Simulation summary

[revPBE] Ir5Ni3Ge4 [Pmm2], at a pressure of 4 GPa: calculated energy gap = 0.00 eV
[PBE+D3(BJ)] CrO3 [Ama2], +1.6% biaxial strain parallel to (010), zero out-of-plane strain (remark: doubtful): hole effective mass m_h* harmonically averaged over directions = 2.732 m₀
[r²SCAN] tetragonal BaO2 [I4/mmm], +1.5% uniaxial strain parallel to [110]: m_e* = 0.57 m₀
[GGA-PBEsol] MgZnO2 [Pmn21], ε_biax = -0.5% in the (001) plane: average volume per atom = 12.3 Å3/atom
[GGA-PBE] Pd3AgCu2Sn2 [Pm], ε_biax = +0.8% in the (001) plane: lattice parameter a = 5.060 Å, b-axis length = 4.594 Å, c-axis lattice parameter = 5.668 Å, volumetric mass density = 9.977 g/cc, mean nearest-neighbor separation = 2.746 Å, smallest first-neighbour distance of copper = 2.736 Å
[CHGNet 0.3.0 (machine-learned potential)] Sr2CdAlBi4 [I-4m2], ε_biax = -4.5% in the (001) plane (remark: doubtful: it relaxed to a cell whose proportions differ from the given one's by over 8%): strain energy per atom = 22.45 meV/atom, ⟨σ_∥⟩ (tension positive) = -3.149 GPa
[r2SCAN+rVV10] Na3Li2F5 [I4/mmm] (remark: doubtful: it includes the strain energy of another functional's geometry): formation energy per atom = -3.05 eV/atom
[PBE0@PBE] Li4TeO5 [P-1]: calculated energy gap = 5.40 eV
[MS2] CdTe [P63/mmc]: avg. Fermi velocity v_F = 4.522 10⁵ m/s
[SCAN] CrAsS4, sheet, +2.25% biaxial strain in its plane (remark: not the ground state): largest atomic spin magnetic moment = 2.934 μB
[GGA-PBE] PbFCl-type SrFCl: lattice parameter a = 4.166 Å, c-axis lattice parameter = 7.057 Å, volumetric mass density = 3.852 g/cc, mean nearest-neighbor separation = 2.721 Å [experiment: a = 4.11 Å (E0_1 type)]
[HSE06@PBE] LiLaTe2O8 [I-4]: calculated energy gap = 3.93 eV
[optB88-vdW] ZrHfO4 [P-4m2] (remark: doubtful: it includes the strain energy of another functional's geometry): formation energy per atom = -3.90 eV/atom
[r²SCAN] cubic ReO3, under uniaxial strain of +2% in the [001] direction, other dimensions fixed: min. optical phonon freq. at Γ (imag. as negative) = 280.4 cm-1
[GGA-PBE] zinc-blende ZnO, ε_biax = -1.5% in the (111) plane (remark: without LO-TO splitting): highest optical phonon frequency at Γ = 375 cm-1 [experiment: unstrained ZnO (P63mc): highest zone-centre phonon = 551.7 cm⁻¹ (single crystal, 10 K, inelastic neutron scattering)]
[r²SCAN] Pd3IrPt2Ge3 [Pm], ε_biax = +1.5% in the (010) plane: lattice parameter a = 6.450 Å, b-axis length = 3.660 Å, c-axis lattice parameter = 6.454 Å, volumetric mass density = 13.35 g/cc, mean nearest-neighbor separation = 2.500 Å, smallest first-neighbour distance of palladium = 2.462 Å
[GGA-PBEsol] LaRhSi3 [I4mm], [100]–[001] shear strain: +3.6%: calculated energy gap = 0.00 eV [experiment: unstrained LaRhSi3 (tI10 (BaNiSn3 type), I4mm): band gap = 0 eV (a metal, no gap)]
[DFT-LDA] W3Mo3Co7 [R3m]: formation energy per atom = -0.12 eV/atom
[GGA-PBE] Na5Cl3I2 [C2/m] (remark: doubtful): hole effective mass m_h* harmonically averaged over directions = 1.130 m₀
[PBE+D3(BJ)] NbSTe [P-3m1], with the lattice vectors of MoSTe (remark: doubtful): electronic DOS in a window of about ±0.4 eV centered on the Fermi energy = 0.795 states/eV per atom
[GGA-PBEsol] Pb2HfTiO6 [Imm2]: formation energy per atom = -2.53 eV/atom
[AM05] 3C-SiC [F-43m]: average volume per atom = 10.4 Å3/atom [experiment: volume = 10.35 Å³/atom (diffraction)]
[optB88-vdW] SnGeC2 [Cm], ε_biax = -0.5% in the (001) plane: m_e* = 0.19 m₀
[GGA-PBE] T2-V5B2Si: average volume per atom = 11.2 Å3/atom [experiment: volume = 11.38 Å³/atom (diffraction)]
[PBE+D3(BJ)] WSeTe [P63mc], ε_biax = -1.5% in the (0001) plane: lattice parameter a = 3.336 Å, c-axis lattice parameter = 13.32 Å, volumetric mass density = 10.10 g/cc, mean nearest-neighbor separation = 2.594 Å, smallest first-neighbour distance of tungsten = 2.535 Å, maximum first-shell W–neighbour separation r_max = 2.711 Å
[r²SCAN] Hf4ZrN5 [I4/m]: electronic DOS in a window of about ±0.2 eV centered on the Fermi energy = 0.298 states/eV per atom
[GGA-PBE] PdAu3 [C2/m], ε_biax = +2.4% in the (100) plane (remark: doubtful): strain energy per atom = 8.767 meV/atom
[rev-vdW-DF2] ZrTe2 [P-3m1]: electronic DOS in a window of about ±0.2 eV centered on the Fermi energy = 0.294 states/eV per atom, avg. Fermi velocity v_F = 4.483 10⁵ m/s
[GGA-PBEsol] wurtzite ZnS [P63mc], -2.4% biaxial strain parallel to (0001), zero out-of-plane strain: mean nearest-neighbor separation = 2.282 Å, smallest first-neighbour distance of zinc = 2.282 Å, maximum first-shell Zn–neighbour separation r_max = 2.291 Å
[GGA-PBEsol] TaIr3 [Pm-3m], on the lattice of CrIr3 (remark: without LO-TO splitting): highest optical phonon frequency at Γ = 222 cm-1
[GGA-PBE] HgZnS2 [P63mc]: hole effective mass m_h* harmonically averaged over directions = 0.164 m₀, G_Hill = 21.77 GPa, VRH Young's modulus = 58.00 GPa, single-crystal elastic constant C11 = 82.77 GPa, single-crystal elastic constant C12 = 43.70 GPa
[PBE+D3] Sb4S4BrI3 [Pm], +1% uniaxial strain parallel to [001]: m_e* = 0.34 m₀